Simulation summary

1. cubic calcium difluoride (CaF2) in Fm-3m, +1% biaxial strain in the (110) plane: DFT-PBEsol lowest zone-center optical phonon frequency (negative if imaginary) 231.8 cm⁻¹, mean κ_lat (T = 300 K) 7.567 W/(m·K), directionally averaged lattice thermal conductivity at 300 K without isotope scattering 7.596 W/(m·K) [lab value: unstrained CaF2 (Fm-3m): thermal conductivity 9.7 W/(m K) (295 K, two-strip method)]
2. monoclinic Bi2 Mg1 O6 in C2/m: HISS+SOC lowest zone-center optical phonon frequency (negative if imaginary) -143.4 cm⁻¹
3. Ga5N2As3 in R3m, at 3 GPa: DFT-r2SCAN lowest zone-center optical phonon frequency (negative if imaginary) 47.52 cm⁻¹
4. rhombohedral Ga1 O12 Sc6 Y1 in R-3: MACE-MPA-0 (machine-learned potential) lowest zone-center optical phonon frequency (negative if imaginary) 120.3 cm⁻¹
5. stannite-type CuMn2InSe4 in I-42m, -2.25% biaxial strain in the (001) plane: B3LYP lowest zone-center optical phonon frequency (negative if imaginary) 63.09 cm⁻¹
6. full-Heusler MnCo2Al, +0.8% biaxial strain in the (001) plane: MACE-MPA-0 (machine-learned potential) lowest zone-center optical phonon frequency (negative if imaginary) 216.3 cm⁻¹
7. monoclinic barium carbonate, at 12 GPa: DFT-r2SCAN lowest zone-center optical phonon frequency (negative if imaginary) 108.4 cm⁻¹, mean high-frequency relative permittivity 3.291, long-wavelength index of refraction (isotropic average) 1.814 [lab value: BaCO3 (witherite, Pnma) at ambient pressure: refractive index 1.6 (powder, pigment, direction-averaged)]
8. cubic Rh1 Sn2 in Fm-3m, -1% biaxial strain in the (001) plane: DFT-PBEsol lowest zone-center optical phonon frequency (negative if imaginary) 138.6 cm⁻¹
9. orthorhombic Cd2 Hg1 Mg2 Te5 in Imm2, +1.6% biaxial strain in the (100) plane: DFT-r2SCAN lowest zone-center optical phonon frequency (negative if imaginary) 23.87 cm⁻¹, mean high-frequency relative permittivity 7.000, long-wavelength index of refraction (isotropic average) 2.646
10. rhombohedral As1 Mg1 Na1 in R-3m: DFT-PBEsol lowest zone-center optical phonon frequency (negative if imaginary) 84.86 cm⁻¹, mean κ_lat (T = 300 K) 4.612 W/(m·K), κph(300 K) perpendicular to the c axis 5.316 W/(m·K), κL along the c axis at 300 K 3.204 W/(m·K), directionally averaged lattice thermal conductivity at 300 K without isotope scattering 4.635 W/(m·K)
11. orthorhombic B1 In3 P3 Sb1 in Amm2: DFT-r2SCAN lowest zone-center optical phonon frequency (negative if imaginary) 54.65 cm⁻¹, mean κ_lat (T = 300 K) 19.48 W/(m·K), directionally averaged lattice thermal conductivity at 300 K without isotope scattering 19.62 W/(m·K)
12. rhombohedral K2 Li2 P2 Sr1 in R-3m: MACE-MPA-0 (machine-learned potential) lowest zone-center optical phonon frequency (negative if imaginary) 65.90 cm⁻¹